Computed values

As measured, unstrained GeSb2Te4 (stable, layered, R-3m) has a density of 6.467 g/cm³ (calculated from lattice parameters). As measured, unstrained GeSb2Te4 (trigonal, R-3m) has a = 4.25, c = 41 Å. GGA-PBEsol gives GeSb$_2$Te$_4$ [R-3m] (ε$_{biax}$ = -0.5% in the (0001) plane) a unit-cell parameter a of 4.225 Å, a lattice parameter c of 39.04 Å, a crystal density of 6.823 g/cm3, a mean distance to the closest neighbouring atom of 2.978 Å, a shortest Te–X distance (X in the first shell) of 2.927 Å and a maximum distance from Te to its first-shell neighbors of 3.242 Å.
In experiments on Fe (Im-3m), the C12 is 146 GPa (single crystal, derived from measured Young's and shear moduli), the C44 is 117 GPa (bcc), the ordered moment is 2.22 μB (bcc, for Fe, polarised neutron diffraction), the Poisson's ratio is 0.291 (treated as isotropic solid), the longitudinal speed of sound is 5.85 km/s (polycrystal, 293 K) and the transverse speed of sound is 3220 m/s. GGA-PBEsol gives bcc Fe [Im-3m] an elastic constant C$_{12}$ of 172.1 GPa, an elastic constant C$_{44}$ of 127.5 GPa, a maximum atom-resolved spin moment of 2.086 μB, a Poisson's ratio (Voigt–Reuss–Hill average) of 0.298, a longitudinal wave velocity of the polycrystalline aggregate of 6.493 km s⁻¹ and an isotropic aggregate V$_S$ of 3.480 km s⁻¹.
In experiments on unstrained HfSiO4 (I41/amd), the volume is 10.73 Å³/atom (diffraction). GGA-PBE gives HfSiO4 [F-43m] (+1% biaxial strain in the (001) plane) a cell volume per atom of 23.4 Å3/atom.
GGA-PBEsol predicts that Ru3Ge [Pm-3m] has a lowest ω$_{opt}$(Γ) (< 0 if imaginary) of -86.45 1/cm.
GGA-PBEsol predicts that NbVO5 [Cm] (-0.8% biaxial strain in the (001) plane) has a static k value of 29.8.
GGA-PBE gives SnGeSi10 [Cm] (-3% biaxial strain in the (100) plane) (remark: doubtful: the gap is so narrow that the bands may be inverted) a hole conductivity effective mass (directional harmonic mean) of 0.211 m0.
PET-OMAD-S (machine-learned potential) gives hcp Tc (+2.4% strain along [1-100], no Poisson relaxation) an E$_{strained}$ − E$_{unstrained}$ of 8.339 meV/atom and a uniaxial stress (tension positive) of 8.243 GPa.
MACE-MPA-0 (machine-learned potential) predicts that VSiO$_4$ [I4$_1$md] has a Hill-averaged shear modulus G$_H$ of 128.9 GPa, a Hill Young's modulus E$_H$ of 329.5 GPa, an elastic constant C$_{11}$ of 442.3 GPa, an elastic constant C$_{12}$ of 71.59 GPa, an elastic constant C$_{13}$ of 176.1 GPa and an elastic constant C$_{33}$ of 545.6 GPa.